B1WC gives Si substituting for C (site 2 of 2) in K2HN3C3O3 (Cmcm) (1 in 6) a calculated widest gap near the Fermi level of 5.463 eV and a calculated gap between filled and empty levels of 5.463 eV. In experiments on undoped K2HN3C3O3 (Cmcm), the optical gap is 4.94 eV (UV absorption cut-off edge).

PET-MAD-S 1.6 (machine-learned potential) gives InNZr2(11-20) (#166) (6.5 Å thin film) a surface energy of 1.9 J/m².

DFT-r2SCAN predicts that HfO8SnZr2 (#111) has a mean electron mass of 1.24 electron masses.

DFT-HSE06 gives Li replacing In (site 1 of 2) in indium monoantimonide-IV (#63) (1 of 12 replaced) a density of states within about 0.4 eV of the Fermi level of 0.296 states/eV per atom.